DFT results

## Ba$_{2}$CaWO$_{6}$ (barium calcium tungsten oxide) (I4/m)
PBEsol results
unit-cell edge length a: 5.886 Å
c-axis lattice parameter: 8.429 Å
D$_{calc}$: 6.761 g/cm3
nearest-neighbor distance averaged over all atoms: 2.130 Å
lab value: a = 5.93, c = 8.397 Å (diffraction)